First-principles data

With revTPSS, we obtain for Al₃SbP₂ (Cc, monoclinic) (remark: doubtful) a harmonic mean of the directional hole effective masses of 0.473 mₑ.
With DFT-PBE, we obtain for Ga₄PAs₃ (I4̄2m, tetragonal) ((001) biaxial strain, ε_∥ = -4.5%, ε_⊥ = 0) (remark: doubtful) a conduction-band effective mass of 0.37 mₑ. Measurements on GaP0.25As0.75 (alloy, F-43m) find an electron mass of 0.15 m_e (5.7e+18 carriers per cm³, 300 K, n-type, reflectivity and Faraday rotation).
Calculations on Rb₆ClBr₅ (C2/m, monoclinic) with DFT (r2SCAN) (remark: doubtful) yield a harmonic mean of the directional hole effective masses of 1.252 mₑ.
Calculations on MnCoPd2 (Pmmm) (-0.5% uniaxial strain along [001]) with DFT-PBE yield a largest Mn–ligand distance in the first coordination shell of 2.767 Å and an average transverse strain of 0.132 %.
Calculations on Al2NP (P3m1) (-0.75% biaxial strain in the (0001) plane) with DFT (r2SCAN) yield an average volume per atom of 14.8 Å^3/atom.
With PET-OMat-S (machine-learned potential), we obtain for SnSi₅C₆ (P3m1, trigonal) (remark: without LO-TO splitting) a highest optical phonon frequency at Γ of 906 cm⁻¹.
Calculations on Mn₃CoFe₃ (Cm, monoclinic) with PET-OMat-S (machine-learned potential) yield a Voigt–Reuss–Hill shear modulus of 87.52 GPa, a Young's modulus E in the Hill approximation of 202.9 GPa, an isotropic Poisson ratio (VRH) of 0.159, a longitudinal wave velocity of the polycrystalline aggregate of 5.079 km s⁻¹, a shear sound speed (polycrystalline) of 3.233 km s⁻¹ and a Debye temperature derived from elastic moduli of 474.6 K.
Calculations on Cu₂LiAgTe₂ (P3̄m1, trigonal) with WC yield an average DOS within approximately ±0.2 eV of the Fermi level of 0.069 states/eV per atom.
Calculations on Al₃LuO₆ (R3, rhombohedral) with DFT-PBE yield a formation energy from the elements of -3.12 eV per atom.
With DFT-PBE, we obtain for fcc Sr a K_0 of 12 GPa. Experimentally, it has a bulk modulus of 12.4 GPa (quoted experiment).
Calculations on HfSSe (P-3m1) (P-3m1 order with 12% unlike pairs) with HSE06@PBE yield a calculated VBM–CBM gap of 1.13 eV.
With DFT (LDA), we obtain for Ni4SiGe3 (P21/m) (+1.6% biaxial strain in the (010) plane) an average DOS within approximately ±0.4 eV of the Fermi level of 0.296 states/eV per atom, an E(ε) − E(0) of 2.918 meV per atom and an average in-plane stress (tensile positive) of 1.688 GPa.
With DFT (r2SCAN), we obtain for a freestanding sheet of Mo₂S₃Se (in-plane ε_xx = ε_yy = -2.4%) a calculated VBM–CBM gap of 1.89 eV.
Calculations on Cd₂SeTe (R3̄m, rhombohedral) (under biaxial strain of +2.4% in the (0001) plane) with PET-MAD-S 1.6 (machine-learned potential) yield an E(ε) − E(0) of 8.251 meV per atom and an average in-plane stress (tensile positive) of 2.107 GPa.
Calculations on ZrN (P6₃/mmc, hexagonal) (under biaxial strain of +3% in the (0001) plane) with DFT-PBEsol yield a min. optical phonon freq. at Γ (imag. as negative) of 163.4 cm⁻¹.
Calculations on CdSc2SnO6 (P-6m2) with MACE-MPA-0 (machine-learned potential) yield a formation energy from the elements of -2.33 eV per atom.